Bi4Si3O12 (I-43d)
functional: DFT-r2SCAN
density: 6.74 g/cm^3
cohesive energy of the solid: 5.19 eV/atom
measured: density 6750 kg/m³, or 6.75 g/cm³ (eulytite)

γ-Y2Si2O7 (P21/c)
functional: DFT-HSE06
calculated bandgap: 6.73 eV

PdSnIrSbS2 (Pca21)
functional: DFT-HSE06
calculated min. direct gap: 0.87 eV
calculated Eg (with SOC): 0.90 eV

ordered Ge0.25Si0.75 (R-3m, #166)
functional: DFT-HSE06
calculated min. direct gap: 0.96 eV
calculated Eg (with SOC): 0.92 eV
density: 3.14 g/cm^3
decomposition energy (negative if stable): 9 meV atom⁻¹

CsSc16Hf12B6S24 (P2/m)
functional: r²SCAN+rVV10
ΔHf: -1.82 eV/atom

Al2VO5 (Cmcm), interstitial He
functional: DFT-r2SCAN
single-atom helium binding energy in the host: -0.63 eV
excess volume of the cell with one added He atom over the pristine cell: 1.3 Å³
difference in total cell magnetic moment (with minus without one interstitial He atom): 0.00 μB

RbCuAu4 (P-6m2), (21-31) surface
functional: DFT-r2SCAN
surface energy per unit area: 0.72 J/m²

Ca1 O12 Sn3 Ti4 (R-3, #148)
functional: DFT-r2SCAN
modulus of elasticity in shear: 19 GPa
Young modulus: 48 GPa

Lu5Ge3 (P63/mcm)
functional: DFT-r2SCAN
volume per atom: 22.8 Å^3/atom

BaLaY4O8 (Pmn21)
functional: DFT-PBEsol
density: 6.14 g/cm^3
decomposition energy (negative if stable): 46 meV atom⁻¹
density of states at the Fermi level: 0.11 per eV per atom

Pb1 Pd1 Si1 (P213, #198)
functional: DFT-r2SCAN
density: 8.81 g/cm^3
decomposition energy (negative if stable): 255 meV atom⁻¹
cohesive energy of the solid: 3.94 eV/atom
density of states at the Fermi level: 0.44 per eV per atom

Nb1 Rb1 Se2 (P21/m, #11)
functional: r²SCAN+rVV10
calculated bandgap: 0.00 eV

(110) Ge4 Hf5 surface (P41212, #92)
functional: the study of adsorption in HSE06+D4 (starting from r²SCAN's structures)
energy change on hydrogen adsorption using the HSE06 hybrid functional with Grimme's D4 dispersion: -1.52 eV
energy change on nitrogen adsorption using the HSE06 hybrid functional with Grimme's D4 dispersion: -3.19 eV
HSE06-D4 adsorption energy of H relative to that of N: 1.66 eV

Fe1 Ge1 Ir1 Ru1 (P4/nmm, #129)
functional: DFT-r2SCAN
density: 12.88 g/cm^3
decomposition energy (negative if stable): 109 meV atom⁻¹
cohesive energy of the solid: 5.63 eV/atom
density of states at the Fermi level: 0.36 per eV per atom

(20-1) Se5 Te1 surface (C2, #5)
functional: r²SCAN+rVV10
surface energy per unit area: 0.24 J/m²

(10-10) Ge1 N2 Sc1 Ti2 surface (P63/mmc, #194), slab: large
functional: RPBE
E_ads(H) from RPBE: 0.22 eV

Hf5Si4 (P41212)
functional: DFT-r2SCAN
volume per atom: 17.7 Å^3/atom

Se4 Te2 W3 (C2/c, #15)
functional: the study of doping limits (r²SCAN+rVV10, against HSE06's band edges)
n-type pinning energy below the CBM: -0.88 eV

enargite (Cu3AsS4), (110) facet
functional: DFT-r2SCAN
ionization energy: 4.98 eV

Ca3 O6 W1 (P21/c, #14), compare: structure
functional: RPBE
volume V from the Hammer–Hansen–Nørskov functional (RPBE): 13.60 Å^3/atom
ΔEf (RPBE): -2.638 eV/atom
measured: volume 12.91 Å³/atom (diffraction), formation enthalpy -2930.5 kJ/mol (298 K)

(210) β-FeB surface
functional: DFT-r2SCAN
WF: 5.03 eV
measured: FeB (Pnma): work function 3.6 eV

F4 Hg1 S4 Sn1 Sr3 (C2221, #20)
functional: DFT-r2SCAN
modulus of elasticity in shear: 20 GPa
Young modulus: 52 GPa

CoNi3GaGe3 (Pmn21)
functional: DFT-r2SCAN
remark: the magnetic order is undecided
magnetic moment per atom: 0.04 Bohr magnetons per atom

(100) Ga2 Mo3 O12 surface (Ia-3d, #230)
functional: r²SCAN+U
energy of adsorption of H2O at a metal or metalloid ion site: -1.03 eV
E_ads(H2O) − E_ads(NH3) on a metal or metalloid ion: 0.32 eV

N11 Si6 Sm3 (P4bm, #100)
functional: DFT-r2SCAN
ΔHf: -1.53 eV/atom

Ag2 Au1 (Cmcm, #63)
functional: r²SCAN+D4
density: 13.24 g/cm^3
decomposition energy (negative if stable): 31 meV atom⁻¹
density of states at the Fermi level: 0.24 per eV per atom

HgAl2SiAs4 (I-42m)
functional: r²SCAN+rVV10
volume per atom: 23.1 Å^3/atom

Sr2Ta2O7 (Cmcm)
functional: DFT-r2SCAN
volume per atom: 14.0 Å^3/atom
measured: Sr2Ta2O7 (Cmc21): volume 13.84 Å³/atom (diffraction)

Ge4 Mn5 O18 (P-421m, #113)
functional: DFT-HSE06
calculated min. direct gap: 1.89 eV

Yb(OH)Cl (P63mc)
functional: r²SCAN+rVV10
density: 6.06 g/cm^3
decomposition energy (negative if stable): 76 meV atom⁻¹
cohesive energy of the solid: 4.50 eV/atom

O3 Pt1 Sr1 (Cmcm, #63)
functional: DFT-r2SCAN
density: 8.82 g/cm^3
decomposition energy (negative if stable): -8 meV atom⁻¹
cohesive energy of the solid: 4.92 eV/atom

(131) Ag3 Ca1 La1 surface (Cmcm, #63)
functional: DFT-r2SCAN
surface energy per unit area: 0.74 J/m²